Computed values

Task: estimate the DFT-PBE result for Ge1 Li2 O6 Te1 (R3, #146) (in the Li₂ZrTeO₆ lattice).
Answer: electron effective mass 0.56 electron masses

Q: What does DFT-PBE give for SnCO4 (I-4)?
A: The lowest optical phonon at the zone centre (negative if imaginary) is 148.2 cm⁻¹, the mean electronic relative permittivity is 3.448, the long-wavelength refractive index (mean over directions) is 1.857 and the birefringence (extraordinary less ordinary index) is 0.012.

Q: What does DFT (r2SCAN) give for zinc-blende GaSb?
A: The volume is 28.8 Å³ per atom.

Q: What does MACE-MPA-0 (machine-learned potential) give for Co1 Cu2 Se4 Sn1 (Fmm2, #42) ([001] axis strained uniaxially by +3%)?
A: The energy relative to the unstrained cell is 1.999 meV/atom and the uniaxial stress, positive in tension is 0.970 GPa.

Task: estimate the DFT-PBE result for N2 V1 W1 (P4/mmm, #123) (in the TiWN₂ lattice).
Answer: magnetic moment 0.23 μB per atom

Q: What does vdW-DF2 give for a sheet of Cd1 Cl2 (biaxially strained in plane by -1%)?
A: The computed band gap is 3.63 eV.

Q: What does DFT-PBE give for Ag1 Na1 S1 (Pnma, #62) (remark: doubtful: the gap is so narrow that the bands may be crossed or inverted)?
A: The computed smallest direct gap is 0.084 eV.

Q: What does hybrid DFT (HSE06) give for BiVSe4 (P-6m2)?
A: The largest spin moment on one atom is 1.350 μB.

Q: What does PET-OMAD-S (machine-learned potential) give for Al5 Co2 (C2/m, #12) ((100)-plane biaxial strain: +0.8%)?
A: The energy relative to the unstrained cell is 1.252 meV/atom and the mean in-plane stress, positive in tension is 1.865 GPa.

Q: What does DFT-PBEsol give for S1 Si1 Zr1 (P4/nmm, #129) ((110)-plane biaxial strain: +1.6%) (remark: without LO-TO splitting)?
A: The highest zone-center phonon is 384 cm⁻¹.
Experimentally, unstrained S1 Si1 Zr1 (tetragonal PbFCl-type, P4/nmm) has a highest zone-centre phonon of 347 cm⁻¹ (single crystal, 300 K, Raman spectroscopy).

Task: estimate the DFT-PBE result for akimotoite (MgSiO₃) ((0001)-plane biaxial strain: -1.5%).
Answer: computed band gap 6.18 eV
In the lab, unstrained MgSiO3 (enstatite, Pbca) shows a band gap of 8.8 eV (300 K, normal-incidence specular reflectance).

Q: What does DFT (LDA) give for 2H-WTe₂ (P6₃/mmc, #194)?
A: The electron effective mass is 0.47 electron masses.

Task: estimate the DFT (r2SCAN) result for monoclinic MnSb₂S₄ (C2/m, #12).
Answer: magnetic moment 0.71 μB per atom

Q: What does HSEsol give for zinc-blende GaP (F-43m)?
A: The computed smallest direct gap is 2.757 eV.
As measured, GaP (F-43m) has a smallest direct gap of 2.78 eV (zincblende, 300 K).

Task: estimate the rSCAN result for Bi2 La1 Li1 (P4/nmm, #129) ([110] axis strained uniaxially by +0.75%) (remark: doubtful).
Answer: density of states within about 0.2 eV of the Fermi level 0.239 states/eV per atom

Q: What does rSCAN give for ordered In₀.₅Al₀.₅N (P3m1, #156)?
A: The volume is 12.9 Å³ per atom.